DFT results

| Crystal | Space group | System | measured | Functional | Remark | Calculated minimum direct band gap [eV] |
|---|---|---|---|---|---|---|
| Ba₃AsSb | Pm-3m | - | - | vdW-DF-C09 | - | 0.244 |
| Ga₃AlB₂N₆ | Cm | P = 12 GPa | - | HSE06@PBE | - | 4.447 |
| LaYN₂ | P4/mmm | - | - | DFT-HSE06 | - | 0.544 |
| Si₅Ge₃ | P-43m | +2.4% (111) biaxial strain | - | PW91 | - | 0.396 |
| tetragonal CsAuCl₃ perovskite | - | - | - | HSE06@PBE | - | 1.399 |
| Al₂SbAs | R3m | -2.4% (0001) biaxial strain | - | HSE06@PBE | - | 1.076 |
| ScLuF₆ | P2/m | - | - | DFT-HSE06 | - | 8.054 |
| TiSiC₂ | P6₃mc | -1.5% (0001) biaxial strain | - | DFT-HSE06 | - | 1.675 |
| LiAgTa₂O₆ | R32 | +1.5% (0001) biaxial strain | - | DFT-r2SCAN | - | 2.329 |
| Ge₂ScSbTe₅ | Cm | - | - | DFT-HSE06 | - | 0.640 |
| PbSiC2 | P63mc | - | - | PBEsol0 | - | 3.100 |
| WMoS₄ | Pmma | P = 4 GPa | Mo0.5W0.5S2 (alloy, 2H, P63/mmc) at ambient pressure: smallest direct gap 1.94 eV (80 K, reflectance spectroscopy) | DFT-HSE06 | - | 1.900 |
| Na₂Bi₂S₃Se | Imm2 | +0.8% uniaxial strain parallel to [001] | - | DFT (LDA) | doubtful: the k-points may have missed a band edge, or a crossing of bands | 0.614 |
| Ga2AlPAs2 | I-4m2 | -1.2% biaxial strain in the (100) plane | - | GW (G₀W₀@PBE) | - | 2.053 |
| rutile-type ZrO₂ | P4₂/mnm | -2.25% (001) biaxial strain | unstrained ZrO2 (monoclinic, P21/c): smallest direct gap 5.3 eV (electron energy loss spectroscopy) | HSE06@PBE | - | 5.643 |
| ScNbO₄ | P-4m2 | - | ScNbO4 (monoclinic wolframite-type, P2/c): band gap 4.8 eV (powder, UV-vis diffuse reflectance) | HSEsol | - | 3.428 |